Simulation summary

GaAl2BN4 (I-42m), +1.6% biaxial strain in the (100) plane | DFT-PBEsol | bulk modulus: 216 GPa
Be2CaP2 (P-3m1) | DFT-r2SCAN | density: 2.482 g/cm³ | mean distance to the nearest neighbour: 2.360 Å | lattice constant a: 3.745 Å | lattice constant c: 6.613 Å | mean distance from the Ca site to its 6 nearest neighbours: 2.866 Å [experimental value: a = 3.76, c = 6.641 Å (Guinier X-ray powder diffraction)]
PtWGe2 (Fm-3m) | DFT-PBEsol (remark: without LO-TO splitting) | highest zone-center phonon frequency: 194 cm⁻¹
rock-salt barium sulfide (Fm-3m), (001) biaxial strain, ε = +0.5% | PBE+D3 | volume: 33.1 Å³ per atom [experimental value: unstrained BaS (Fm-3m): volume 32.58 Å³/atom (diffraction)]
TaW7 (Pm-3) | DFT-PBE | formation energy: 0.10 eV per atom
NaBiS2 (sodium bismuth sulfide) (R-3m) | DFT-PBEsol | shear modulus (Hill average): 26.44 GPa | Young's modulus (Hill average): 66.12 GPa | elastic constant C11: 92.38 GPa | elastic constant C12: 27.63 GPa | elastic constant C13: 26.43 GPa
w-boron nitride, pressurized to 16 GPa | DFT-PBEsol | volume: 5.7 Å³ per atom [experimental value: BN (F-43m) at ambient pressure: volume 5.91 Å³/atom (diffraction)]
A15 RhV3 | DFT (LDA) (remark: without LO-TO splitting) | highest zone-center phonon frequency: 320 cm⁻¹